DFT results

r²SCAN run on hcp nickel finished: elastic stiffness c13 = 118.6 GPa, elastic stiffness c33 = 351.1 GPa, elastic stiffness c44 = 59.00 GPa, largest on-site spin moment = 0.746 Bohr magnetons, polycrystalline Poisson's ratio ν (Hill average) = 0.313, longitudinal wave velocity of the polycrystalline aggregate = 5.973 km s⁻¹ [measured: Ni (Fm-3m): longitudinal speed of sound 6.04 km/s (polycrystal, 295 K); Ni (fcc, Fm-3m): ordered moment 0.6 μB (for Ni, 0 K, neutron diffraction); Ni (phase not stated): Poisson's ratio 0.31 (commercially pure, 99.5% Ni)]
r²SCAN run on hexagonal ScRbTe2 [No. 194] finished: elastic stiffness c13 = 18.87 GPa, elastic stiffness c33 = 59.73 GPa, elastic stiffness c44 = 20.01 GPa, polycrystalline Poisson's ratio ν (Hill average) = 0.250, longitudinal wave velocity of the polycrystalline aggregate = 3.533 km s⁻¹, vt (polycrystal) = 2.039 km s⁻¹